DFT results

| formula | symmetry | case | method | remark | computed band gap [eV] | observed |
|---|---|---|---|---|---|---|
| ZrSnPtSe6 | R3, No. 146 | +1.6% biaxial strain parallel to (0001) | HSE06@PBE | - | 0.9 | - |
| ordered MoS1.5Se0.5 | Pmm2, No. 25 | +3.6% biaxial strain parallel to (010) | HSE06@PBE | - | 0.7 | MoS1.5Se0.5 (alloy, P63/mmc): optical gap = 1.79 eV (1 layer, photoluminescence) |
| Ga3AlAsSb3 | P3m1 | - | WC | - | 0.0 | - |
| half-Heusler lithium zinc nitride | - | +1.6% biaxial strain parallel to (110) | GW (G0W0@PBE) | - | 1.2 | unstrained LiZnN (F-43m): band gap = 1.98 eV (photoacoustic spectroscopy) |
| cuprite copper(I) oxide | - | uniaxial strain ∥ [001]: +0.75% | DFT (PBE) | - | 0.4 | unstrained Cu2O (Pn-3m): band gap = 2.17 eV (0 K, direct) |
| Mo3InTe3 | P63/m | +2% uniaxial strain along [11-20] | DFT (PBE) | - | 0.0 | unstrained Mo3InTe3 (P63/m): band gap = 0 eV (a metal, no gap) |
| rhombohedral scandium fluoride | R-3c, No. 167 | - | hybrid DFT (HSE06) | - | 8.7 | - |
| CaZnO2 | P3m1, No. 156 | - | hybrid DFT (HSE06) | - | 3.3 | - |
| CuIn4GaS8 | F-43m, No. 216 | -2% biaxial strain parallel to (111) | DFT (PBE) | - | 0.0 | - |
| InS | Pnnm | - | SCAN | - | 1.7 | band gap = 2.07 eV (orthorhombic, 4.2 K) |
| PbHgTe2 | R3m, No. 160 | +3.6% biaxial strain parallel to (0001) | HSE06@PBE | - | 0.6 | - |
| Sr2PbHf3O9 | P4/mmm, No. 123 | under an applied pressure of 4 GPa | hybrid DFT (HSE06) | - | 4.4 | - |
| BaMnO3 | P63cm | -0.5% uniaxial strain along [0001] | DFT (PBE) | - | 0.2 | - |
| alpha-magnesium chloride | R-3m, No. 166 | - | HSEsol | - | 6.6 | band gap = 9.2 eV |
| Y2PbSnO6 | R32 | - | optB88-vdW | - | 0.9 | - |
| manganese chloride | C2/m, No. 12 | (001) plane strained biaxially by -3.6%, remaining dimensions unchanged | rVV10 | - | 1.5 | - |
| MoMnN | C2/c | - | DFT (PBE) | - | 0.0 | - |
| Ta2TiN3 | P-6m2 | at 4 GPa | rSCAN | - | 0.0 | - |
| Sr2TiSnO6 | I4/m, No. 87 | - | hybrid DFT (HSE06) | - | 4.4 | - |
| SnSiS2Se2 | - | two-dimensional structure, -1.2% in-plane biaxial strain | HSE06@PBE | - | 0.8 | - |
| K2SrH2Br2 | P4/mmm | at 4 GPa | HSE06@PBE | - | 3.9 | - |
| CdZn2SeTe2 | Cm, No. 8 | - | hybrid DFT (HSE06) | - | 1.7 | - |
| SbBN2 | C2/m, No. 12 | +1.2% biaxial strain parallel to (100) | DFT-LDA | doubtful: the gap is so narrow that the bands may be crossed or inverted | 0.1 | - |
| ordered Ge0.5Si0.5O2 | R-3m, No. 166 | - | HSE06@PBE | - | 5.6 | - |